Computed values

lead tin hafnium sulfide (Pb2SnHfS6) (No. 38), in the unit cell of Pb2SnTiS6
functional: PBEsol
effective mass of electrons: 0.88 mₑ

Ni4GeSi (C2/m), at 6 GPa
functional: PBEsol
average volume per atom: 12.2 Å³/atom

gold gallium fluoride (AuGaF4) (No. 65)
functional: LDA
remark: doubtful: the gap is so narrow that the bands may be inverted
effective mass of electrons: 0.60 mₑ

tantalum titanium carbide (Ta3Ti2C5) (No. 12)
functional: MACE-MPA-0 (machine-learned potential)
average volume per atom: 10.8 Å³/atom

CdCl2 (cadmium(II) chloride) (No. 166), shear strain of +3% between the [1-100] and [0001] directions
functional: optB88-vdW
calculated direct gap E_g,dir: 3.357 eV
measured: unstrained CdCl2 (R-3m): band gap = 6.4 eV (single crystal, near-normal-incidence reflectance)

O8SiSn2Ti (No. 156), at 1 GPa
functional: PBEsol
calculated band gap: 3.13 eV

rock-salt indium(III) nitride, in the unit cell of HfN
functional: PBEsol
remark: doubtful
calculated band gap: 0.77 eV
measured: unstrained InN (phase not stated): band gap = 0.7 eV (typical value)

rhenium platinum antimonide (RePtSb) (No. 216), in the unit cell of MnPtSb
functional: PBEsol
remark: without LO-TO splitting
top zone-centre optical mode: 161 cm-1